compound, symmetry, functional, result, measured
orthorhombic MgFeInS4 (magnesium iron indium sulfide), "Imma, no. 74", r²SCAN, E_f -0.9 eV/atom, -
tetragonal Mn2CoNiAs2 (manganese cobalt nickel arsenide), "P-4m2, no. 115", r²SCAN, "max. atomic moment 3.60 μ_B; net magnetization 0.95 T; unsigned degree of spin polarisation at EF 87 %; lowest energy among non-FM spin configurations, referenced to FM 172 meV per magnetic atom", -
monoclinic LiAuI4 (lithium gold iodide), "P2_1/c, no. 14", optB86b-vdW, volume per atom 33 Å³ per atom, volume 33.09 Å³/atom (diffraction)
trigonal V4S3Br2, "P-3m1, no. 164", r²SCAN+rVV10, volume per atom 19 Å³ per atom, -
monoclinic LiCaC2N, "Cm, no. 8", "r²SCAN, on the structure from r²SCAN", ε∞ (r2SCAN) 4.37, -
triclinic Ca2VO4 (calcium vanadium oxide), "P-1, no. 2", r²SCAN+U, E_f -3.0 eV/atom, -
hexagonal U-Rh-Hg-Zn compound U3Rh2HgZn3, "P-62m, no. 189", "the Hubbard-I limit (on PBEsol, with multiplets scaled as the lanthanides' are)", valence of the f ion in the Hubbard-I limit 4; energy cost of promoting an electron from the occupied bands into the f states within Hubbard-I 0.3 eV, -
hexagonal LiO, "P6_3/mmc, no. 194", PBE, volume per atom 8 Å³ per atom, volume 8.37 Å³/atom (diffraction)